compound, space group, system, theory, remark, cell volume per atom [Å^3/atom], observed
Ni3CuIn2, P-6m2, -, DFT (r2SCAN), -, 15.6, -
osmium(IV) oxide, P42/mnm, at 10 gigapascals, PET-OMAD-S (machine-learned potential), -, 10.2, OsO2 (P42/mnm) at ambient pressure: volume 10.75 Å³/atom (diffraction)
NiAl2, P-3m1, -, MEAM (force field), -, 14.1, -
PtRu2, P-3m1, -, DFT-PBEsol, -, 13.9, -
galena (lead monosulfide), -, -, DFT (LDA), -, 24.9, "volume 26.06 Å³/atom (250 K, diffraction)"
WMoCuAl5, P4/mmm, -, DFT-PBEsol, -, 14.4, -
cubic ceric oxide, -, +2% [111] uniaxial strain, SevenNet-0 (machine-learned potential), -, 13.7, "unstrained CeO2 (Fm-3m): volume 13.18 Å³/atom (298 K, diffraction)"
CdCN2, R-3m, -, DFT (r2SCAN), -, 13.3, volume 13.10 Å³/atom (diffraction)
cadmium(II) telluride, -, (001) plane strained biaxially by +1%, DFT-PBE, -, 36.5, unstrained CdTe (F-43m): volume 34.01 Å³/atom (diffraction)
γ-TiAl, P4/mmm, 1 + 1 superlattice, CHGNet 0.3.0 (machine-learned potential), -, 16.3, -
kotulskite (PdTe), P63/mmc, -0.75% biaxial strain in the (0001) plane, MACE-MPA-0 (machine-learned potential), -, 22.3, unstrained PdTe (P63/mmc): volume 21.17 Å³/atom (diffraction)
alpha-Zr, P63/mmc, at 2 GPa, PET-OMAD-S (machine-learned potential), -, 22.0, Zr (P63/mmc) at ambient pressure: volume 23.28 Å³/atom (diffraction)
B3 beryllium telluride, -, -, DFT-PBEsol, -, 22.0, -
Al2PSb, P-4m2, at 4 gigapascals, DFT-PBE, -, 23.8, -
Ta3Ru2Ti, P4/mmm, -, DFT (r2SCAN), -, 16.2, -
NaNSe3, R-3c, -, revPBE, doubtful: it relaxed to a cell whose proportions differ from the given one's by over 8%, 28.7, -
lanthanum yttriate, P-6m2, -, DFT-PBE, -, 21.0, -
rock-salt ZrN, Fm-3m, -, DFT (r2SCAN), -, 12.1, volume 11.99 Å³/atom (diffraction)
2H-carborundum, -, -, MEAM (force field), -, 10.3, volume 10.34 Å³/atom (diffraction)
NaCl-type strontium monotelluride, -, -, PW91, -, 37.8, -
LaCo2B2, I4/mmm, -, DFT (r2SCAN), -, 13.2, -
rock-salt strontium monoxide, -, (111) plane strained biaxially by +0.5%, PET-MAD-S 1.6+D3(BJ) (machine-learned potential), -, 17.1, unstrained SrO (Fm-3m): volume 17.01 Å³/atom (diffraction)
KMgAs, P4/nmm, -, PET-MAD-S 1.6 (machine-learned potential), -, 26.8, -
rock-salt strontium monosulfide, -, +2.4% [111] uniaxial strain, DFT (LDA), -, 26.0, unstrained SrS (Fm-3m): volume 27.27 Å³/atom (diffraction)
hcp elemental cadmium, -, -, PET-OMAD-S (machine-learned potential), -, 21.0, volume 21.59 Å³/atom (diffraction)
aluminium antimonide, -, (001) plane strained biaxially by +4.5%, PET-OMat-S (machine-learned potential), -, 31.5, unstrained AlSb (F-43m): volume 28.86 Å³/atom (diffraction)
NbRhCoAl, P4mm, -, DFT-PBEsol, -, 13.4, -
PtAl3, P-6m2, -, DFT (LDA), -, 15.3, -
antifluorite dirubidium selenide, -, -, DFT-PBE, -, 45.1, volume 42.97 Å³/atom (diffraction)
aluminium diboride, P6/mmm, -, DFT-PBEsol, -, 8.5, -
SrHgO2, R-3m, -, DFT (r2SCAN), -, 20.4, SrHgO2 (P3221): volume 20.14 Å³/atom (diffraction)
CrB-type BaPb, Cmcm, -, DFT-PBEsol, -, 40.0, -